Simulation summary

[DFT (PBE)] Bi2Sb2Te3Se3, freestanding sheet, in-plane strain: +1.6%, biaxial: IP = 5.4 eV
[MACE-MPA-0 (machine-learned potential)] AuSbP2O7 [C2, No. 5]: lowest zone-center optical phonon frequency (negative if imaginary) = -30.38 cm^-1
[DFT (PBEsol)] wurtzite ZnO: elastic stiffness c33 = 213.8 GPa, elastic stiffness c44 = 36.28 GPa, VRH Poisson's ratio = 0.372, longitudinal sound speed in the polycrystalline material = 5.928 km/s, polycrystalline shear wave velocity = 2.674 km/s, Debye characteristic temperature from elastic data = 393.6 K [observed: C33 221 GPa (hexagonal, single crystal, 293 K, ultrasonic), C44 44.1 GPa (zincite, single crystal, 298 K), Poisson's ratio 0.357 (wurtzite, single crystal, 293 K, Hill average from single-crystal constants, ultrasonic pulse), longitudinal speed of sound 6400 m/s (hexagonal, point group 6mm, single crystal, extensional mode), transverse speed of sound 2.857 km/s (wurtzite, single crystal, 298 K, Hill average from single-crystal constants, ultrasonic pulse), Debye temperature 440 K (calorimetric, adiabatic calorimetry below 20 K)]
[DFT-LDA] Zr3Nb3C4 [P3m1, No. 156]: density of states within about 0.2 eV of the Fermi energy = 0.555 states/eV per atom
[PET-OMat-S (machine-learned potential)] Ni3SeO6 [R3, No. 146]: elastic stiffness c44 = 74.03 GPa, VRH Poisson's ratio = 0.282, longitudinal sound speed in the polycrystalline material = 6.813 km/s, polycrystalline shear wave velocity = 3.757 km/s, Debye characteristic temperature from elastic data = 577.5 K
[DFT-LDA] RuCuAl4 [Cmmm]: density of states within about 0.2 eV of the Fermi energy = 0.316 states/eV per atom
[GW (G0W0@PBE)] Ca2NH [P-3m1], -3% uniaxial strain along [0001], other dimensions held: calculated band gap Eg = 2.3 eV
[GW (G0W0@PBE)] Tl2TeCl6 [Fm-3m, No. 225], -1% axial strain in the [001] direction: calculated minimum vertical band gap = 3.633 eV
[DFT (PBEsol)] Si2CSn [Pmm2, No. 25], at a pressure of 12 GPa: density of states within about 0.2 eV of the Fermi energy = 0.232 states/eV per atom, average band velocity magnitude at EF = 8.929 10⁵ m/s
[GFN1-xTB (tight binding)] Al4As3Sb [Pmm2, No. 25], -2.4% biaxial strain parallel to (100): volume per atom = 22 Å³ per atom
[DFT-LDA] MoSbBr [P-6m2], at 3 GPa: volume per atom = 20 Å³ per atom
[DFT (PBEsol)] ZrTa8AlC6 [P-6m2], +1.6% biaxial strain in the (0001) plane: density of states within about 0.4 eV of the Fermi energy = 0.410 states/eV per atom, E(ε) − E(0) = 10.54 meV per atom, direction-averaged in-plane stress σip (positive for tension) = 7.893 GPa
[PET-MAD-S 1.6 (machine-learned potential)] GaAl2P3 [P3m1]: bulk elastic modulus = 80 GPa
[optB88-vdW] PbGeSiO6 [P2, No. 3]: calculated minimum vertical band gap = 1.525 eV
[DFT (PBE)] Mn2NiCuSb2 [R3m, No. 160], -0.8% axial strain in the [0001] direction: calculated band gap Eg = 0.0 eV
[DFT (PBEsol)] CsCl-type CsI: volume per atom = 46 Å³ per atom [observed: volume 47.62 Å³/atom (diffraction)]
[hybrid DFT (HSE06)] AlB2N3 [R32, No. 155]: calculated band gap Eg = 3.4 eV
[DFT (PBEsol)] NiAs-type MgTe [P63/mmc]: lowest zone-center optical phonon frequency (negative if imaginary) = 94.05 cm^-1, average ε∞ = 9.048, direction-averaged n(0) = 3.008
[hybrid DFT (HSE06)] WMoS2Se2 [Pm, No. 6], +2% (001) biaxial strain, out-of-plane dimension fixed (remark: doubtful: it includes the strain energy of another functional's geometry): E(ε) − E(0) = 6.119 meV per atom
[CHGNet 0.3.0 (machine-learned potential)] Ge2TeSe [R3m], -3% biaxial strain in the (0001) plane: E(ε) − E(0) = 3.054 meV per atom, direction-averaged in-plane stress σip (positive for tension) = -0.630 GPa
[hybrid DFT (HSE06)] PbWO5 [Amm2]: calculated band gap Eg = 1.8 eV
[optB88-vdW] Ru2Co [C2/c], on the lattice of Ru2Rh: magnetic moment = 0.4 μB/atom
[DFT (PBE)] HfTi2NiSi4 [Pm], -1.5% uniaxial strain along [001], other dimensions held: density of states within about 0.2 eV of the Fermi energy = 0.489 states/eV per atom
[PBE+D3(BJ)] In3AlAs4 [Amm2] (remark: doubtful: it includes the strain energy of another functional's geometry): E_form = -0.2 eV atom⁻¹
[DFT (r2SCAN)] Pd2GeIn [C222, No. 21], at a pressure of 7.5 GPa: density of states within about 0.2 eV of the Fermi energy = 0.441 states/eV per atom, average band velocity magnitude at EF = 6.321 10⁵ m/s
[GFN1-xTB (tight binding)] Ti4CN3 [Pm-3m, No. 221], at a pressure of 7.5 GPa: lowest zone-center optical phonon frequency (negative if imaginary) = 217.6 cm^-1
[DFT (PBEsol)] Ba2ZrSnO6 [P4/mmm, No. 123], P4/mmm ordering, 33% unlike pairs: total-energy difference E − E(ordered I4/m) = 17.34 meV per atom
[DFT (PBEsol)] Li4CuCoO4 [P2/m, No. 10]: magnetic moment = 0.1 μB/atom
[PET-OMat-S (machine-learned potential)] TaRuCN [P3m1, No. 156]: volume per atom = 11 Å³ per atom
[optB88-vdW] Ge2C [I4/mmm, No. 139]: volume per atom = 16 Å³ per atom
[DFT (PBE)] L12 Fe3Ga [Pm-3m, No. 221]: density of states within about 0.2 eV of the Fermi energy = 0.432 states/eV per atom, average band velocity magnitude at EF = 2.868 10⁵ m/s, spin polarization around the Fermi energy = -35.02 %, maximum local spin moment = 2.365 μB [observed: Fe3Ga (Fm-3m): ordered moment 1.5 μB (for Fe, 298 K, site A)]
[DFT (PBEsol)] Ba2ZrTiO6 [P4/mmm, No. 123], -0.5% axial strain in the [001] direction: lattice parameter a = 4.110 Å, lattice parameter c = 8.100 Å, crystal density = 6.186 g/cm3, mean nearest-neighbour distance = 2.172 Å, minimum distance from O to its nearest neighbors = 1.931 Å, distance from oxygen to the furthest atom in its first coordination sphere = 2.119 Å